{"compound": "Ca4SnPbO8", "space_group": "No. 10", "system": "biaxial ε_∥ = -1%, (100) plane", "method": "r²SCAN", "volume [Å³ per atom]": 13.3}
{"compound": "hexagonal BaTiO3", "space_group": "No. 194", "system": "-2% uniaxial deformation along [1-100]", "method": "PET-MAD-S 1.6 (machine-learned potential)", "volume [Å³ per atom]": 13.0, "experiment": "unstrained BaTiO3 (P63/mmc): volume = 13.21 Å³/atom (296 K, diffraction)"}
{"compound": "MnP-type PtGe", "system": "biaxial ε_∥ = +1.5%, (001) plane", "method": "PET-OMat-S (machine-learned potential)", "volume [Å³ per atom]": 17.0, "experiment": "unstrained PtGe (Pnma): volume = 16.08 Å³/atom (diffraction)"}
{"compound": "ZrWC2", "space_group": "No. 187", "system": "biaxial ε_∥ = +2.4%, (0001) plane", "method": "PBEsol", "volume [Å³ per atom]": 12.0}